1. 10H-zinc(II) sulfide, uniaxial strain ε = -3% along [1-100]: HSE06@PBE calculated E_gap 3.3 eV [experimental value: unstrained ZnS (zinc blende, F-43m): band gap = 3.68 eV (direct, bulk)]
2. Na₆LiCuS₄ in C2/m: PBEsol calculated E_gap 2.1 eV
3. Mg3ZnO4 in Pm-3m, +2.4% uniaxial strain along [111]: HSE06@PBE calculated E_gap 4.1 eV
4. ordered Sc₀.₅Ga₀.₅N in P-3m1: HSE06 calculated E_gap 1.6 eV
5. SbBiSe₂Te, free-standing 2D crystal: HSE06 calculated E_gap 1.3 eV
6. LiFe₆Ge₃Si in R3m, ε = -3.6% along [0001], all other strain components zero: PBE calculated E_gap 0.0 eV
7. Ga5P3As2 in Imm2, on the lattice of In5P3As2: PBEsol calculated E_gap 0.0 eV [experimental value: unstrained GaAs0.4P0.6 (alloy, F-43m): band gap = 2.1 eV (300 K)]
8. hexagonal lanthanum(III) bromide in P6₃/m: HSE06 calculated E_gap 4.6 eV [experimental value: optical gap = 5.4 eV (10 K, synchrotron luminescence excitation spectra)]